compound  symmetry  case  method  volume per atom [A^3/atom]  observed
BaCa4Cd  P4/mmm, No. 123  biaxially strained by -1.5% in the (001) plane  PET-OMAD-S (machine-learned potential)  38.0  -
ε-Au3In  -  -1% axial strain in the [001] direction  DFT (r2SCAN)  18.4  unstrained Au3In (Pmmn): volume 17.98 Å³/atom (diffraction)
PdCoO2 delafossite  -  biaxially strained by +1.2% in the (0001) plane  vdW-DF2  11.6  -
KAuI2  P63/mmc, No. 194  -  MS0  55.7  -
SrSnP2O8  P-3, No. 147  -  HISS+SOC  12.9  SrSnP2O8 (C2/c): volume 13.23 Å³/atom (293 K, diffraction)
chalcopyrite CuGaSe2  I-42d, No. 122  -  PET-OMat-S (machine-learned potential)  22.6  volume 21.76 Å³/atom (293 K, diffraction)
YInS3  Pnma, No. 62  -  DFT (r2SCAN)  22.1  -
Mg2CdZnTeSe3  Pmm2, No. 25  -  DFT (LDA)  26.8  -
Hg5Se2Te3  R3m, No. 160  -  DFT-PBEsol  32.2  -
stannite Cu2ZnSiTe4  I-42m, No. 121  at 1.5 GPa  PET-OMat-S (machine-learned potential)  26.5  -
beta-Ga2O3  C2/m, No. 12  -  hybrid DFT (HSE06)  10.5  volume 10.44 Å³/atom (273 K, diffraction)
ZrAgGa2  P4/mmm, No. 123  -  DFT (r2SCAN)  17.5  -
Sc4Ru3In  P4/mmm, No. 123  -  DFT (LDA)  16.7  -
Sc2V2O7  C2/m, No. 12  -  hybrid DFT (HSE06)  12.6  -
Si4C3Ge  P-43m, No. 215  biaxially strained by +3% in the (001) plane  DFT (LDA)  12.7  -
CoSn2  I4/mcm, No. 140  -1.2% axial strain in the [100] direction  DFT (r2SCAN)  17.9  unstrained CoSn2 (I4/mcm): volume 18.42 Å³/atom (diffraction)
Zn5SSe2Te2  I4mm, No. 107  -  vdW-DF-C09  21.2  -
Rb2KWS4  I-42m, No. 121  -  DFT (r2SCAN)  30.9  -
Al2PSb  Pmc21, No. 26  -  DFT-PBEsol  24.5  -
Hf4Ge4SeS3  I4mm, No. 107  -  PET-OMat-S (machine-learned potential)  17.9  -
Au2MnGeSe4  I-42m, No. 121  -  DFT (r2SCAN)  25.2  -
LiTaNb2O8  Cm, No. 8  -  SCAN+rVV10  13.2  -
RbAu2AsSe4  I222, No. 23  at 1.5 GPa  hybrid DFT (HSE06)  29.0  -
Ba3Al2MoO9  P-3m1  at 2 GPa  DFT (r2SCAN)  12.2  -
Cs2InScS4  P-3m1, No. 164  -  r2SCAN0  26.1  -
PbMg3SSe3  Pmm2, No. 25  -  PET-OMat-S (machine-learned potential)  28.7  -
W3VCN  Imm2, No. 44  -  PET-MAD-S 1.6 (machine-learned potential)  11.8  -
Cs2Pt3Se4  Fmmm, No. 69  -  BEEF-vdW  31.7  -
Hf4Nb4ZnIn  Cmmm, No. 65  -  BEEF-vdW  19.9  -
Ti2GaO  R3m, No. 160  -  MACE-MPA-0 (machine-learned potential)  12.8  -
CsRbHgO2  I4mm, No. 107  -  DFT-PBEsol  25.8  -
TiPtS2Se2  P3m1, No. 156  -  DFT (LDA)  18.9  -